Simulation summary

According to DFT (r2SCAN), ZrWAl [#166] has a mean atomic volume of 18 Å³/atom.

According to r2SCAN+rVV10, MgAl2H8 (magnesium alanate) [#164] has a mean atomic volume of 12 Å³/atom.

At the DFT (r2SCAN) level, Tb2Tl [#59] shows a mean atomic volume of 28 Å³/atom. Experiment gives Tb2Tl (P63/mmc) a volume of 27.81 Å³/atom (diffraction).

According to r2SCAN+rVV10, Na2CuBr4 [#12] has a mean atomic volume of 27 Å³/atom.

At the DFT (r2SCAN) level, TlAcNb2O7 [#123] shows a mean atomic volume of 16 Å³/atom.

According to DFT (r2SCAN), Ba2Ag12Sb7 [P-3] has a mean atomic volume of 24 Å³/atom.

At the DFT (r2SCAN) level, TbNi4Au [#216] shows a mean atomic volume of 14 Å³/atom.

At the DFT (r2SCAN) level, Ca2Rh6B [#225] shows a mean atomic volume of 15 Å³/atom.

At the r2SCAN+rVV10 level, SrCaMnSe3 [#63] shows a mean atomic volume of 26 Å³/atom.

At the r2SCAN+U level, Cu2Mn3Sn(PO4)6 [P1] shows a mean atomic volume of 12 Å³/atom.

According to DFT (r2SCAN), ScZnAl [#71] has a mean atomic volume of 18 Å³/atom.

According to DFT (r2SCAN), Ce2AgS4 [Fdd2] has a mean atomic volume of 23 Å³/atom.

At the r2SCAN+U level, Cu4O(PO4)2 [#62] shows a mean atomic volume of 11 Å³/atom. When Cu4O(PO4)2 (P-1) is measured, the volume is 11.25 Å³/atom (diffraction).

At the r2SCAN+U level, CuCd(AsO4)(OH) [#62] shows a mean atomic volume of 11 Å³/atom.

According to DFT (r2SCAN), Cu5Au4Ga [#2] has a mean atomic volume of 14 Å³/atom.

At the r2SCAN+U level, Ca3Cu2O4F2 [I4/mmm] shows a mean atomic volume of 12 Å³/atom.

According to DFT (r2SCAN), Lu2TiO5 [#62] has a mean atomic volume of 13 Å³/atom.

At the DFT (r2SCAN) level, La3RhGa [C2/m] shows a mean atomic volume of 29 Å³/atom.

At the r2SCAN+rVV10 level, HgIn2Cl2 [P21/m] shows a mean atomic volume of 28 Å³/atom.

At the DFT (r2SCAN) level, Zr2In5 [P4/mbm] shows a mean atomic volume of 24 Å³/atom.

At the DFT (r2SCAN) level, SrRhCuAs2 [#119] shows a mean atomic volume of 19 Å³/atom.

At the DFT (r2SCAN) level, Y2NiSb2 [#194] shows a mean atomic volume of 24 Å³/atom.

According to DFT (r2SCAN), NaAg2BiO4 [#129] has a mean atomic volume of 15 Å³/atom.

According to r2SCAN+rVV10, RbYBe2Cl8 [#148] has a mean atomic volume of 24 Å³/atom.